First-principles data

[SevenNet-0 (machine-learned potential)] Re2S3Se in P-6m2 (remark: doubtful: it includes the strain energy of another functional's geometry): enthalpy of formation = -0.31 eV per atom
[r2SCAN meta-GGA] InGaAlSb₃ (indium gallium aluminum antimonide) in #1, P1 order with 62% unlike pairs (remark: doubtful: it includes the strain energy of another functional's geometry): enthalpy of formation = -0.23 eV per atom
[GFN1-xTB (tight binding)] NbWMo₂S₈ (niobium tungsten molybdenum sulfide) in #44, -0.5% biaxial strain in the (010) plane (remark: doubtful: it relaxed to a cell whose proportions differ from the given one's by over 8%): DOS near E_F (about ±0.4 eV) = 0.289 states/eV per atom, strain-induced change in total energy = 0.366 meV per atom, ⟨σ_∥⟩ (tension positive) = -0.913 GPa
[optB88-vdW] Hf₂SiGe in #12: calculated energy gap = 0.00 eV
[DFT (PBEsol)] Mg₃ZnS₄ (magnesium zinc sulfide) in #221: unit-cell edge length a = 5.139 Å, density ρ = 3.261 g/cm3, avg. NN distance r_NN = 2.570 Å, shortest Mg–neighbor distance in the first coordination shell = 2.570 Å, maximum distance from Mg to its first-shell neighbors = 2.570 Å
[DFT (PBE)] MgZn₅O₆ (magnesium zinc oxide) in #8, -1.2% uniaxial strain along [100]: V/N = 12.3 Å³ per atom
[rev-vdW-DF2] GeSc₂Te₄ in #160: density ρ = 5.527 g/cm3, avg. NN distance r_NN = 2.851 Å, unit-cell edge length a = 4.075 Å, lattice constant c = 42.18 Å, Sc-site bond length averaged over the 6 nearest neighbours = 2.926 Å
[PW91] Ba2TiPbO6 in P4/mmm, at 7.5 GPa: calculated energy gap = 0.20 eV
[DFT (PBE)] Ca-Cr-Zn-Al compound CaCrZn₆Al₃ in #194: V/N = 17.5 Å³ per atom
[PET-OMat-S (machine-learned potential)] Ga₄N₃P in #156: V/N = 13.7 Å³ per atom
[PET-OMAD-S (machine-learned potential)] Mo₂Ru₂CN₃ in #156 (remark: without LO-TO splitting): highest phonon wavenumber at q = 0 (without LO–TO splitting) = 606 1/cm
[MEAM (force field)] PtCu in P-6m2: V/N = 13.9 Å³ per atom
[DFT (PBEsol)] Fe-Co compound Fe₃Co₅ in #25, +1.6% biaxial strain in the (010) plane (remark: doubtful): calculated energy gap = 0.00 eV
[revTPSS] GeSiO₄ in #82, +1.2% biaxial strain in the (110) plane (remark: doubtful): harmonic mean of the directional hole effective masses = 4.851 m₀
[HSE06 hybrid DFT] SnC (tin carbide) in #216, on the lattice of WC: calculated min. direct gap = 2.822 eV
[PET-OMat-S (machine-learned potential)] hexagonal diamond silicon in #194 (remark: without LO-TO splitting): highest phonon wavenumber at q = 0 (without LO–TO splitting) = 506 1/cm [experimental value: highest zone-centre phonon 516 cm⁻¹ (4-layer polytype, powder, Raman at room temperature)]
[PBE+D3] Mg₃Al₂O₆ (magnesium aluminum oxide) in #160, +1.6% biaxial strain in the (0001) plane: electron effective mass = 0.34 m₀
[DFT (PBEsol)] α-boron suboxide, -1.6% uniaxial strain along [1-100]: electron effective mass = 0.33 m₀
[SevenNet-l3i5 (machine-learned potential)] In₄O₄TeSe in #65: G_VRH = 13.53 GPa, Young's modulus (Voigt–Reuss–Hill average) = 38.29 GPa, Hill-averaged Poisson ratio = 0.415, longitudinal wave velocity of the polycrystalline aggregate = 3.579 km/s, transverse wave speed c_T in a polycrystalline solid = 1.365 km/s, θ_D from elastic constants = 180.4 K
[DFT (PBE)] Mn6IrPd in P-6m2, -1.6% uniaxial strain along [0001]: DOS near E_F (about ±0.2 eV) = 0.745 states/eV per atom, strain-induced change in total energy = 4.247 meV per atom, longitudinal stress in uniaxial tension (+) or compression (−) = -7.452 GPa
[PBE+D3(BJ)] 2H-tungsten diselenide, +0.8% biaxial strain in the (0001) plane: lowest zone-center optical phonon frequency (negative if imaginary) = 25.58 1/cm, ε_∞ (isotropic average) = 13.13, n_avg (long-wavelength limit, mean over directions) = 3.624 [experimental value: unstrained WSe2 (P63/mmc): refractive index 4.5 (at 589 nm, only one index listed)]
[DFT (PBEsol)] Co-Ni-Sn compound Co₃Ni₄Sn₄ in #156: enthalpy of formation = -0.10 eV per atom
[DFT (PBE)] Sr-Co-In compound Sr₂CoIn₃ in #194: largest on-site spin moment = 1.180 μB
[DFT-LDA] YInAl₂O₆ (yttrium indium aluminum oxide) in #164: electron effective mass = 0.41 m₀
[HSE06 hybrid DFT] alpha-cristobalite silicon dioxide in #92: calculated energy gap = 7.31 eV [experimental value: SiO2 (quartz, P3121): band gap 9.0 eV (approximate)]
[r2SCAN meta-GGA] Co₄InAlO₇ (cobalt indium aluminum oxide) in #194: largest on-site spin moment = 2.620 μB
[PBE0] TiGe₂O₆ in #5, +0.75% biaxial strain in the (001) plane: calculated energy gap = 6.78 eV
[WC] Mn-Pd compound MnPd₃ in #221, on the lattice of MnNi3: DOS near E_F (about ±0.2 eV) = 0.922 states/eV per atom, spin polarization around the Fermi energy = 49.59 %, largest on-site spin moment = 3.019 μB [experimental value: unstrained MnPd3 (long-period Cu3Au-type superlattice, I4/mmm): ordered moment 4.1 μB (powder, for Mn, neutron diffraction)]
[DFT (PBEsol)] InGaAl₄N₆ (indium gallium aluminum nitride) in #8: calculated energy gap = 2.42 eV
[PET-OMAD-S (machine-learned potential)] CuSnO₂ (copper tin oxide), ultrathin sheet, +0.8% biaxial strain in its plane (remark: without LO-TO splitting): highest phonon wavenumber at q = 0 (without LO–TO splitting) = 538 1/cm
[PET-OMat-S (machine-learned potential)] famatinite-type Cu₃AsSe₄: V/N = 22.1 Å³ per atom
[DFT (PBE)] CoPb3Bi in P42/mnm: V/N = 26.9 Å³ per atom